| crystal | symmetry | method | cell volume per atom [Å³ per atom] | observed |
|---|---|---|---|---|
| ScHf2Sn | P4/mmm | r2SCAN | 22 | - |
| SbP2O7 | P2_1/c, monoclinic | r2SCAN | 13 | volume = 13.17 Å³/atom (diffraction) |
| Hg4CdSe5 | I-4m2, tetragonal | r2SCAN+rVV10 | 29 | - |
| neodymium gallate | Pnma, orthorhombic | r2SCAN | 12 | volume = 11.44 Å³/atom (diffraction) |
| Sr3Ga2O6 | I4/mmm, tetragonal | r2SCAN | 14 | - |
| Li4Sn | R-3m, rhombohedral | r2SCAN | 18 | - |
| AgCdAlTe3 | Cc | r2SCANh | 32 | - |
| LiSr2Ge | R3m, rhombohedral | rev-vdW-DF2 | 34 | - |
| La2Ti2SiO9 | C2/m, monoclinic | r2SCAN | 12 | volume = 12.42 Å³/atom (diffraction) |
| Y4AgHg3 | I4/mmm, tetragonal | r2SCAN+rVV10 | 25 | - |
| ErBiO3 | R3c, rhombohedral | HSE06 | 16 | - |
| dihafnium selenide | Pnnm, orthorhombic | r2SCAN | 20 | - |